First-principles data

double perovskite cesium sodium iron chloride
functional: r2SCAN+rVV10
remark: without LO-TO splitting
highest phonon wavenumber at q = 0 (without LO–TO splitting): 295 cm-1
expt.: highest zone-centre phonon 299.7 cm⁻¹ (single crystal, 110 K, polarised Raman scattering)

zircon-type thulium phosphate
functional: PBEsol, harmonic, on the crystal relaxed again in that
remark: without LO-TO splitting
highest phonon wavenumber at q = 0 (without LO–TO splitting): 1048 cm-1
expt.: highest zone-centre phonon 1061 cm⁻¹ (295 K, micro-Raman)

tetragonal sodium thioantimonate [P$\bar{4}$2$_1$c]
functional: DFT (r2SCAN)
remark: without LO-TO splitting
highest phonon wavenumber at q = 0 (without LO–TO splitting): 392 cm-1

9R-barium ruthenate
functional: BLYP
remark: without LO-TO splitting
highest phonon wavenumber at q = 0 (without LO–TO splitting): 594 cm-1
expt.: highest zone-centre phonon 625 cm⁻¹ (9-layer polytype, single crystal, 300 K, Raman scattering)